First-principles data

* BaCuGe2O6 in Ama2: r2SCAN net moment 0.00 μB/atom
* Ru6FeMn in Cmcm, No. 63: PBEsol density 11.67 g/cm³, states at Fermi level 0.89 per eV per atom
* Fe3Ge in Pm-3n: PBE energy of formation -0.08 eV/atom
* Ga5Rh4Ru in C2/m, No. 12: r2SCAN density 10.61 g/cm³, energy above competing phases 0 meV/atom, cohesive energy 4.91 eV/atom, states at Fermi level 0.19 per eV per atom
* Ba4Se4H2F4 in I4/mmm, No. 139: derived from G₀W₀@HSE06 widening of HSE06's gap by G0W0 1.43 eV
* Bi2Mg2Si2O9 in Pbam: r2SCAN volume 12.6 Å³/atom
* Li4BaSr in P63mc: r2SCAN volume 34.2 Å³/atom
* Co3O2(BO3) in P2/m: r2SCAN+U largest atomic moment 2.58 μB, magnetisation 0.42 T, lead of parallel spins over the best other order -18 meV per magnetic atom; vs experiment: Co3O2(BO3) (Pbam): ordered moment = 3.8 μB (for Co, the largest of four cobalt sites, at a low temperature, by neutron diffraction)